Computed values

Crystal, Space group, System, Method, Remark, Result, experiment
dhcp Al, P63/mmc, "neutral Al vacancy (site 2 of 2), 48-atom cell", r2SCAN meta-GGA, -, mean radial displacement of the defect's first coordination shell (positive outward) -0.031 Å; largest displacement magnitude among host-lattice atoms 0.037 Å, -
γ-TeO2, P212121, "(001) surface, 17.6 Å film", r²SCAN+D3(BJ), -, computed minimum direct band gap 3.367 eV, "bulk TeO2 (alpha-TeO2 (paratellurite), P41212): smallest direct gap = 3.79 eV (powder, diffuse reflectance spectroscopy)"
Sb6SeTe8, "P1, #1", -, B3LYP, "doubtful: the step to a band edge, which was taken from another method's bands, may not hold here", computed maximum gap around the Fermi energy 0.713 eV; computed highest occupied to lowest unoccupied eigenvalue gap 0.713 eV, -
TiSnS2Se2, Pm, "sheet, 2 layers", PBE+D3(BJ), doubtful, work function 5.85 eV, -
chalcopyrite copper indium disulfide(110) slab, -, 7.9 Å thick, DFT (PBE), -, electron affinity χ 4.42 eV, "CuInS2 (chalcopyrite, I-42d): electron affinity = 4.04 eV"
NiPdGe2(010) slab, "Pmc21, #26", 11.9 Å thick, DFT-LDA, -, DOS within ~0.2 eV of EF 0.450 states/eV per atom, -
diiron trioxide, "R-3c, #167", -, DFT (PBEsol), -, DOS within ~0.2 eV of EF 0.791 states/eV per atom; degree of spin polarisation around EF -98.54 %; max. atomic spin moment ms 0.939 μ_B, "Fe2O3 (α, corundum, R-3c): ordered moment = 5 μB (for Fe)"
MoW3Se3Te5, "Pm, #6", -, PBE+D3(BJ), -, a 6.170 Å; cell parameter along the b axis 3.387 Å; lattice constant c 13.30 Å, -
Cu, Fm-3m, "(311) surface, 10.7 Å film", EAM (force field), -, γ_surf 1.41 J/m², Cu (Fm-3m): mean surface energy = 1.72 J/m² (polycrystal)
ordered AgI0.75Br0.25, "Pm-3m, #221", -, vdW-DF2, -, "polycrystalline shear modulus in the Voigt-Reuss-Hill approximation 10.18 GPa; aggregate Young's modulus Y (VRH) 27.63 GPa; highest Γ-point phonon frequency of the simulation cell 97.97 cm-1; E_mix (ref. AgBr and AgI, both Fm-3m) 6.003 meV per atom; νH 0.357; polycrystalline longitudinal sound velocity 2.803 km s⁻¹", -
Ta2In2SrBa3O12, "I4mm, #107", -, DFT (PBE), doubtful, hole conductivity effective mass (directional harmonic mean) 0.665 m_e, -
Zn5S3SeTe, "Cm, #8", "neutral vacancy on the sulfur sublattice (site 3 of 3), 30-atom supercell", PBE0@PBE, -, computed maximum gap around the Fermi energy 1.448 eV; computed highest occupied to lowest unoccupied eigenvalue gap 1.448 eV, -
Hf2Si, I4/mcm, "(101) surface, 8.0 Å film", DFT-LDA, -, mean NN distance 2.671 Å; height difference between the highest and lowest nuclei in the film 6.476 Å; shortest interatomic distance 2.580 Å, -
ordered Mo3Ga0.5Al0.5, "Pm-3, #200", "neutral vacancy on the gallium sublattice, 32-atom supercell", DFT (PBEsol), -, DOS within ~0.4 eV of EF 0.471 states/eV per atom, -
beta-gallium sesquiselenide, "Cc, #9", "neutral vacancy on the gallium sublattice (site 2 of 2), 30-atom supercell", DFT (PBEsol), -, total spin moment per cell 0.972 μ_B; max. atomic spin moment ms 0.140 μ_B, -
Sr4As2O, -, "thin film exposing the (100) face, approximately 7 Å thick, indexed in the ordered unit cell, with Ba on the outermost Sr sites", DFT (PBE), -, work function 2.60 eV, -
BiCoZr, "F-43m, #216", "neutral bismuth-on-cobalt antisite defect, 24-atom supercell", DFT (PBE), doubtful, total spin moment per cell 0.008 μ_B, -
elemental silicon, "I41/amd, #141", "neutral monovacancy, 32-atom simulation cell, -0.8% equibiaxial strain parallel to (001)", DFT (PBEsol), -, mean radial displacement of the defect's first coordination shell (positive outward) -0.342 Å; largest displacement magnitude among host-lattice atoms 0.484 Å, -
InAgNi2, "P-6m2, #187", -, DFT (PBEsol), -, DOS within ~0.4 eV of EF 0.734 states/eV per atom, -
In2GaAs2Sb, Imm2, "(010) surface, 12.9 Å film", HSE06+D3(BJ), -, computed minimum direct band gap 1.147 eV, -
In2Sc3Y2N7, "Imm2, #44", -, DFT (PBEsol), -, computed maximum gap around the Fermi energy 0.908 eV; computed highest occupied to lowest unoccupied eigenvalue gap 0.908 eV, -
Rh3Ru, "Pm-3m, #221", -, DFT (PBEsol), -, density 12.65 g/cm^3; mean NN distance 2.669 Å; a 3.775 Å; average nearest-neighbor distance around Ru (CN = 12) 2.669 Å; average nearest-neighbor distance around Rh (CN = 12) 2.669 Å, -
AgLiCl2, "P3m1, #156", "neutral vacancy on the chlorine sublattice (next to 3 Ag and 1 Li), 36-atom supercell", DFT (PBE), "doubtful: the moment doesn't fit the electron count, so bands are partly filled on this k-mesh", total spin moment per cell 0.748 μ_B; max. atomic spin moment ms 0.086 μ_B, -
Zr2N(100) slab, "P42/mnm, #136", 8.1 Å thick, DFT-LDA, -, work function 2.78 eV, -